We ran a learned potential, Reuss's bound at 300 K, on a structure that the potential relaxed and DFT didn't on cubic La4NiGa6Al6 (space group Im-3m) and found that its bulk modulus in the Reuss approximation at 300 K computed with a machine-learned force field is 72.5 GPa.

Experimentally, PON (cristobalite-type, I-42d) has a bulk modulus of 59.8 GPa (single crystal, 298 K, fourth-order Birch-Murnaghan fit to 55 GPa, single-crystal X-ray diffraction). When cubic PON (space group I-43m) is calculated with a learned potential, Reuss's bound at 300 K, on a structure that the potential relaxed and DFT didn't, the bulk modulus in the Reuss approximation at 300 K computed with a machine-learned force field is 16.2 GPa.

Experiment gives BN (zincblende, F-43m) a bulk modulus of 381 GPa (single crystal, Brillouin scattering). When BN (space group Amm2) is calculated with a learned potential, Reuss's bound at 300 K, on a structure that the potential relaxed and DFT didn't, the bulk modulus in the Reuss approximation at 300 K computed with a machine-learned force field is 241.8 GPa.

Experiment gives HfB2O5 (P21/c) a bulk modulus of 223 GPa (single crystal, synchrotron single-crystal X-ray diffraction in a diamond anvil cell). When HfB2O5 (space group P21/c) is calculated with a learned potential, Reuss's bound at 300 K, on a structure that the potential relaxed and DFT didn't, the bulk modulus in the Reuss approximation at 300 K computed with a machine-learned force field is 238.7 GPa.

We ran a learned potential, Reuss's bound at 300 K, on a structure that the potential relaxed and DFT didn't on monoclinic SmBi3Cr4O12 (space group Pm) and found that its bulk modulus in the Reuss approximation at 300 K computed with a machine-learned force field is 187.4 GPa.

When cubic Mg3NbNi8Ga4 (space group Pm-3m) is calculated with a learned potential, Reuss's bound at 300 K, on a structure that the potential relaxed and DFT didn't, the bulk modulus in the Reuss approximation at 300 K computed with a machine-learned force field is 129.3 GPa.

As measured, VSi2 (P6222) has a bulk modulus of 167.2 GPa (single crystal, Hill average of measured single-crystal elastic constants). We ran a learned potential, Reuss's bound at 300 K, on a structure that the potential relaxed and DFT didn't on hexagonal VSi2 (space group P6222) and found that its bulk modulus in the Reuss approximation at 300 K computed with a machine-learned force field is 170.2 GPa.

When orthorhombic Cu6Mn13Al5Te24 (space group C222) is calculated with a learned potential, Reuss's bound at 300 K, on a structure that the potential relaxed and DFT didn't, the bulk modulus in the Reuss approximation at 300 K computed with a machine-learned force field is 47.1 GPa.

We ran a learned potential, Reuss's bound at 300 K, on a structure that the potential relaxed and DFT didn't on cubic MgMnNi4Ge2 (space group Fd-3m) and found that its bulk modulus in the Reuss approximation at 300 K computed with a machine-learned force field is 136.5 GPa.

When orthorhombic Ti2Ta7Al6 (space group Cmmm) is calculated with a learned potential, Reuss's bound at 300 K, on a structure that the potential relaxed and DFT didn't, the bulk modulus in the Reuss approximation at 300 K computed with a machine-learned force field is 151.2 GPa.

Experimentally, AlSb (F-43m) has a bulk modulus of 56 GPa. We ran a learned potential, Reuss's bound at 300 K, on a structure that the potential relaxed and DFT didn't on zinc-blende AlSb and found that its bulk modulus in the Reuss approximation at 300 K computed with a machine-learned force field is 58.1 GPa.

When cubic La3Se4 (space group I-43d) is calculated with a learned potential, Reuss's bound at 300 K, on a structure that the potential relaxed and DFT didn't, the bulk modulus in the Reuss approximation at 300 K computed with a machine-learned force field is 70.5 GPa.

When rhombohedral MoBO3 (space group R-3c) is calculated with a learned potential, Reuss's bound at 300 K, on a structure that the potential relaxed and DFT didn't, the bulk modulus in the Reuss approximation at 300 K computed with a machine-learned force field is 188.9 GPa.

We ran a learned potential, Reuss's bound at 300 K, on a structure that the potential relaxed and DFT didn't on Sc2ZrS5 (space group C2/m) and found that its bulk modulus in the Reuss approximation at 300 K computed with a machine-learned force field is 49.8 GPa.